Calculated properties

Li2SnTe3 in C2/m by r²SCAN+rVV10 → net magnetization 0.00 μ_B/atom
Sr3Ga3Ge2TaO14 in P321 by hybrid DFT (HSE06) → E_form -2.46 eV per atom
CuAu-type NiPt by DFT (r2SCAN) → bulk modulus K 234 GPa
CrCoB in Pnma by DFT (r2SCAN) → ρ 7.32 g cm⁻³, energy above the convex hull of competing phases 60 meV/atom, E_coh per atom 5.02 eV per atom, Fermi-level density of states 0.48 per eV per atom
Li2C2 in Cmce by DFT (r2SCAN) → energy above the convex hull of competing phases 19 meV/atom
Hg3Cd8TcTe8Se4 in Cm by r²SCAN+rVV10 → E_form -0.36 eV per atom
WSi2N4 in P63/mmc, (0001) surface by r²SCAN+rVV10 → surface energy σ 0.19 J m-2
Ba5SrIn4O12 in Cmmm, (111) surface by DFT (r2SCAN) → surface energy σ 0.80 J m-2
PbO2 in P-1 by DFT (r2SCAN) → volume per atom 15.3 Å³ per atom [lab value: PbO2 (P42/mnm): volume = 13.88 Å³/atom (diffraction)]
NaAlO2 in Cm, gap: HSE06 by the Bethe-Salpeter equation (on r²SCAN's bands, from HSE06's gap) → first bright exciton energy (based on the HSE06 gap) 4.55 eV
Ca4GeSeS4 in C2/m by hybrid DFT (HSE06) → computed minimum direct band gap 0.92 eV
LiY6Mg22 in R3m by DFT (r2SCAN) → net magnetization 0.00 μ_B/atom
InGaTe2 in P-3m1 by r²SCAN+rVV10 → ρ 5.50 g cm⁻³, energy above the convex hull of competing phases 24 meV/atom, E_coh per atom 3.06 eV per atom
CaAu3Cd2 in P6_3/mmc by DFT (r2SCAN) → ρ 11.28 g cm⁻³, energy above the convex hull of competing phases 18 meV/atom, E_coh per atom 2.90 eV per atom, Fermi-level density of states 0.30 per eV per atom
La2Bi3RhTe9 in P31m by r²SCAN+rVV10 → net magnetization 0.00 μ_B/atom
Ti3Au4N2 in P-3m1, (0001) surface by DFT-PBEsol → workfunction 5.01 eV